Computed values

compound, symmetry, case, functional, calculated direct band gap [eV], experiment
Li₇Ag₂N₃, #166, shear strain of +5.4% between the [11̄00] and [0001] directions, DFT (PBE), 1.191, -
SrPbHf₂O₆, #107, -, PW91, 3.607, -
tetragonal barium titanate, -, in the PbTiO₃ lattice, B3PW91, 4.222, "unstrained BaTiO3 (P4mm): smallest direct gap 3.05 eV (298 K, optical absorption)"
SnGeO₄, #31, uniaxial strain ∥ [100]: +1%, DFT (PBE), 0.675, -
Be2YN2Cl, P-6m2, +1.6% biaxial strain in the (0001) plane, DFT (PBE), 1.876, -
HfTi3O8, P-4m2, -, GW (G0W0 from PBEsol), 3.897, -
Cs2PtI6, Fm-3m, -, HSE06@PBE, 1.300, "optical gap 1.3 eV (powder, UV-vis-NIR with integrating sphere)"
MgZnO₂, #26, -, r2SCAN meta-GGA, 2.661, "MgZnO2 (alloy, P63mc): band gap 4.5 eV (film)"
Al5Ga3N8, P-4, -2.4% biaxial strain in the (100) plane, PBE+D4, 3.291, -
InAlN2, P3m1, -, r2SCAN meta-GGA, 1.029, "Al0.5In0.5N (alloy, wurtzite, P63mc): optical gap 2.56 eV (film, sputtered on sapphire, degenerate n-type 10^20-10^21 cm-3, Burstein-Moss shifted)"
BeZnSe₂, #160, -, HSE06@PBE, 3.408, -
spinel CdIn2O4, Fd-3m, +1.5% biaxial strain in the (001) plane, HSE06@PBE, 2.466, -
rutile SnO2, P42/mnm, -2% biaxial strain in the (110) plane, DFT (PBEsol), 1.399, SnO2 (P42/mnm): band gap 3.7 eV (n-type)
AsSbSeTe₂, #160, -, r²SCAN+rVV10, 0.540, -
Sr₃Zr₂SnO₉, #123, at p = 4 GPa, HSE06@PBE, 5.231, -
ZnCdC₂O₆, #148, -, HSE06@PBE, 5.811, -